{"compound": "Pb2GeSi", "space_group": "C2/m", "method": "LAK", "calculated E_gap [eV]": 0.00}
{"compound": "lutetium cobalt manganese silicide (LuCoMnSi2)", "space_group": "I-4m2", "method": "LAK", "calculated E_gap [eV]": 0.00}
{"compound": "WAl", "space_group": "Cmmm", "method": "PET-OMat-S (machine-learned potential)", "V/N [Å³ per atom]": 15.5}
{"compound": "Ta-Al compound Ta3Al5", "space_group": "Pmmm", "system": "under +3% shear between [010] and [001]", "method": "r2SCAN meta-GGA", "⟨dNN⟩ [angstrom]": 2.754, "shortest Al–neighbor distance in the first coordination shell [angstrom]": 2.720, "longest center-to-vertex distance in the Al coordination polyhedron [angstrom]": 3.039}
{"compound": "Cu2O", "space_group": "Pn-3m", "method": "HSEsol", "calculated E_gap [eV]": 2.08, "measured": "band gap = 2.17 eV (cuprite)"}
{"compound": "Mo2Pt4NiSi5", "space_group": "Pm", "system": "-1% uniaxial strain along [001]", "method": "PET-OMat-S (machine-learned potential)", "V/N [Å³ per atom]": 14.8}
{"compound": "zinc-blende InSb", "space_group": "F-43m", "system": "+3% biaxial strain in the (001) plane", "method": "GGA-PBEsol", "V/N [Å³ per atom]": 35.1, "measured": "unstrained InSb (F-43m): volume = 33.98 Å³/atom (diffraction)"}
{"compound": "La6ZnSnC2", "space_group": "P4/mmm", "method": "DFT-LDA", "electronic density of states near the Fermi level (within about 0.2 eV) [states/eV per atom]": 0.969}
{"compound": "57R-silicon carbide", "space_group": "R3m", "method": "MACE-MPA-0+D3(BJ) (machine-learned potential)", "V/N [Å³ per atom]": 10.3, "measured": "SiC (P3m1): volume = 10.34 Å³/atom (diffraction)"}
{"compound": "InPO4 (indium phosphate)", "space_group": "Cmmm", "method": "r2SCAN meta-GGA", "hole conductivity effective mass (directional harmonic mean) [m0]": 1.535}
{"compound": "Cs4LiFeBr8", "space_group": "P4/mmm", "system": "+4.5% biaxial strain in the (001) plane", "method": "GGA-PBEsol", "lattice parameter a [angstrom]": 8.331, "unit cell dimension c [angstrom]": 9.053, "calculated density [g/cc]": 3.260, "⟨dNN⟩ [angstrom]": 2.804, "shortest Fe–neighbor distance in the first coordination shell [angstrom]": 2.341, "longest center-to-vertex distance in the Fe coordination polyhedron [angstrom]": 2.341}
{"compound": "W-Mo compound WMo7", "space_group": "P2/m", "system": "+1.6% (100) biaxial strain", "method": "GGA-PBE", "electronic density of states near the Fermi level (within about 0.2 eV) [states/eV per atom]": 0.641, "energy relative to the unstrained structure [meV/atom]": 9.801, "average in-plane stress (tensile positive) [GPa]": 6.490}
{"compound": "lead hafnium tin oxide (Pb2HfSnO6)", "space_group": "Amm2", "method": "GGA-PBEsol", "lattice parameter a [angstrom]": 4.110, "length of lattice vector b [angstrom]": 8.179, "unit cell dimension c [angstrom]": 8.248, "calculated density [g/cc]": 9.674, "⟨dNN⟩ [angstrom]": 2.134}
{"compound": "calcium lead titanium oxide (CaPbTi2O6)", "space_group": "P4/mmm", "system": "under 8 GPa", "method": "GGA-PBEsol", "relative volume change [%]": -3.789}
{"compound": "Hf2Zr2C3N", "space_group": "R3m", "system": "+0.75% axial strain in the [0001] direction", "method": "GGA-PBE", "electronic density of states near the Fermi level (within about 0.2 eV) [states/eV per atom]": 0.160, "energy relative to the unstrained structure [meV/atom]": 0.888, "tension-positive uniaxial stress [GPa]": 3.068}
{"compound": "ZnGe4S5", "space_group": "I4/mmm", "method": "PET-OMat-S (machine-learned potential)", "remark": "without LO-TO splitting", "highest-frequency Γ mode without LO–TO splitting [1/cm]": 289}